## orthorhombic Au2GeTe3 (Imm2, no. 44)
DFT-HSE06 results
average volume per atom: 30.5 Å³ per atom

## tetragonal In2GaP3 (indium gallium phosphide) (I-4m2, no. 119), under 4 GPa pressure
DFT-r2SCAN results
average volume per atom: 22.7 Å³ per atom

## tetragonal B3N2P (I-4m2, no. 119), under uniaxial strain of -0.8% in the [110] direction
GFN1-xTB (tight binding) results
average volume per atom: 7.8 Å³ per atom

## Sr2BiSbO6 (R-3), at 8 GPa
r2SCAN+SOC results
average volume per atom: 14.0 Å³ per atom

## cubic CoBa2SbO6 (Fm-3m, no. 225)
r2SCAN-L results
remark: not the ground state
average volume per atom: 13.3 Å³ per atom

## hexagonal Mg4Pt2GaSi (magnesium platinum gallium silicide) (P-6m2, no. 187)
DFT-HSE06 results
average volume per atom: 17.3 Å³ per atom

## NiAs-type MgO (P63/mmc)
DFT-r2SCAN results
average volume per atom: 9.4 Å³ per atom
expt.: MgO (Fm-3m): volume = 9.34 Å³/atom (diffraction)

## orthorhombic GaO (gallium oxide) (Immm, no. 71)
PBEsol+D3 results
average volume per atom: 13.5 Å³ per atom

## orthorhombic Ta2AlW6Ti3 intermetallic (Imm2, no. 44)
DFT-HSE06 results
average volume per atom: 16.3 Å³ per atom

## hexagonal ordered Mo2BSn0.5Ge0.5 (P-6m2, no. 187)
DFT-r2SCAN results
average volume per atom: 14.3 Å³ per atom

## stannite-type SnZnCu2Se4
PBEsol+U results
average volume per atom: 22.6 Å³ per atom
expt.: volume = 22.93 Å³/atom (diffraction)

## orthorhombic CaBi2S4 (calcium bismuth sulfide) (Cmcm, no. 63)
DFT-r2SCAN results
average volume per atom: 25.3 Å³ per atom